DFT results

Compound  Symmetry  System  experiment  Theory  Calculated electronic band gap [eV]
B1 CaS  -  -  band gap 4.43 eV (NaCl type, single crystal, 2 K, indirect, X conduction band to Γ valence band)  PBE+D3  2.33
K2PtCl6-type Rb2TiCl6  -  -  -  TPSS  2.36
ordered Ge0.25Si0.75  P3m1, No. 156  -  -  DFT-r2SCAN  0.60
AlBNP  P3m1  +2.4% biaxial strain in the (0001) plane  -  PW91  1.22
orthorhombic FeSe2  -  -1.2% (100) biaxial strain  unstrained FeSe2 (Pnnm): band gap 0.9 eV  DFT-HSE06  1.45
Nb2AlC MAX phase  -  -4.5% (10-10) biaxial strain  unstrained Nb2AlC (MAX phase, P63/mmc): band gap 0 eV (a metal, no gap)  DFT-PBEsol  0.00
HfNiGe  F-43m  -  -  DFT-HSE06  0.76
Ru  -  3 GPa  Ru (P63/mmc) at ambient pressure: band gap 0 eV (a metal, no gap)  WC  0.00